Calculations on the (100) surface plane of Co<sub>2</sub>ZrGe<sub>2</sub> in I4/mmm, no. 139 (5.7 Å film) with r2SCAN+rVV10 yield a surface energy σ of 2.5 J/m².

In the lab, Ta2O5 (phase not stated) shows a band gap of 4.0 eV. With r²SCAN, we obtain for B-Ta<sub>2</sub>O<sub>5</sub> a calculated width of the largest electronic gap close to E<sub>F</sub> of 3.667 eV and a calculated energy separation between the highest filled and lowest empty states of 3.667 eV.

Calculations on La<sub>2</sub>ScTe<sub>2</sub>S<sub>2</sub> in I4/mmm, no. 139 with LDA yield a DOS near E<sub>F</sub> (about ±0.4 eV) of 0.495 states/eV per atom.

Calculations on a neutral P vacancy (site 1 of 8) in ordered Ga<sub>0.875</sub>Al<sub>0.125</sub>P in R3m, no. 160 (48-atom cell) with LDA (remark: doubtful) yield a total magnetic moment per cell of 0.235 μ_B and a max. atomic spin moment m<sub>s</sub> of 0.021 μ_B.

Calculations on the (101) surface plane of Ti<sub>4</sub>Fe<sub>5</sub>Ga in P4/mmm, no. 123 (5.7 Å film) with r²SCAN (remark: doubtful) yield an average nearest-neighbor distance ⟨d<sub>NN</sub>⟩ of 2.492 Å, a slab thickness between the outermost nuclei of 5.306 Å and a shortest nearest-neighbor distance of 2.437 Å.

Calculations on a nanosheet of ordered WSe<sub>0.5</sub>Te<sub>1.5</sub> in P2/m, no. 10 (4 layers) with rVV10 yield a calculated VBM–CBM gap of 0.8 eV.

Calculations on ZrTaAu8 in Cmmm with PBEsol (remark: doubtful: it relaxed to a cell whose proportions differ from the given one's by over 8%) yield a bulk modulus of 170 GPa.

Calculations on the (110) surface plane of Ta<sub>3</sub>Mo in Fm-3m, no. 225 (6.9 Å film) with HSE06 yield a DOS near E<sub>F</sub> (about ±0.2 eV) of 0.811 states/eV per atom.

With MS0, we obtain for a nanosheet of Ni<sub>5</sub>GaSe<sub>2</sub> in I4/mmm, no. 139 (1 layer) (remark: doubtful) a work function φ of 4.8 eV.

In experiments on U2N3 (P-3m1), the volume is 13.82 Å³/atom (diffraction). Calculations on U2N3 in P-3m1 with rVV10 yield an average volume per atom of 14 Å3/atom.

With HSE06, we obtain for CoPd2Sb8 in P-1 a calculated VBM–CBM gap of 0.0 eV.

With vdW-DF2, we obtain for I substituting for Se in Ba4BiSe2 in I41/amd (1 in 8) a DOS near E<sub>F</sub> (about ±0.4 eV) of 0.718 states/eV per atom.

Calculations on Bi on the S site (site 3 of 3) in AgCd<sub>2</sub>GaS<sub>4</sub> in Pmn2<sub>1</sub>, no. 31 (1 in 16) with TPSS (remark: doubtful: differences from other cells or methods may come from unequal k-meshes, smearings or other settings) yield a max. atomic spin moment m<sub>s</sub> of 0.299 μ_B.

With PET-OMat-S (machine-learned potential), we obtain for SnGe5Se3TeS2 in Cm a shear sound speed (polycrystalline) of 1.819 km s⁻¹ and a Debye temperature (elastic) of 206.8 K.

Calculations on Ca<sub>3</sub>Bi<sub>3</sub>As<sub>2</sub>PSe<sub>2</sub>S in P1, no. 1 with PBEsol yield a m<sub>e</sub>* of 0.61 m₀.

With PBEsol, we obtain for a (110) surface slab of Sc<sub>2</sub>FePt (about 11 Å thick, with Ru for the outermost Fe) an average nearest-neighbor distance ⟨d<sub>NN</sub>⟩ of 2.682 Å, a vertical height h between the lowest and highest atoms of 9.101 Å and a nearest-neighbor distance between a substituted site and the rest of the film of 2.595 Å.

With LDA, we obtain for Sb substituting for Si (site 1 of 2) in NbMoSi2C4 in P3m1 (1 in 8) a DOS near E<sub>F</sub> (about ±0.4 eV) of 0.484 states/eV per atom.

With LDA, we obtain for Ni4Si in I4/m a DOS near E<sub>F</sub> (about ±0.2 eV) of 1.073 states/eV per atom.

With mTASK, we obtain for Ba on the Hf site in hafnon (HfSiO<sub>4</sub>) (1 in 8) a total magnetic moment per cell of 2.001 μ_B and a max. atomic spin moment m<sub>s</sub> of 0.229 μ_B.

With HSE06, we obtain for the (11-20) surface plane of HfZrBiSb in P-3m1, no. 164 (10.3 Å film) (remark: doubtful: it includes the strain energy of another functional's geometry) a surface energy σ of 1.2 J/m².

With BLYP, we obtain for Ru<sub>3</sub>Co<sub>2</sub>RhAl<sub>6</sub> in Cmmm, no. 65 a ΔH<sub>f</sub> of -0.7 eV/atom.

With SevenNet-l3i5 (machine-learned potential), we obtain for Y<sub>6</sub>LuGaO in F-43m, no. 216 an average volume per atom of 25 Å3/atom.

Calculations on ordered Ga<sub>0.5</sub>Al<sub>0.5</sub>P<sub>0.25</sub>Sb<sub>0.25</sub>As<sub>0.5</sub> in Pm, no. 6 with GAM (remark: doubtful) yield a m<sub>e</sub>* of 0.16 m₀.

Calculations on the (110) surface plane of Mg<sub>2</sub>Y<sub>3</sub>In in P4/mmm, no. 123 (5.3 Å film) with PET-OMAD-S (machine-learned potential) yield a surface energy σ of 0.9 J/m².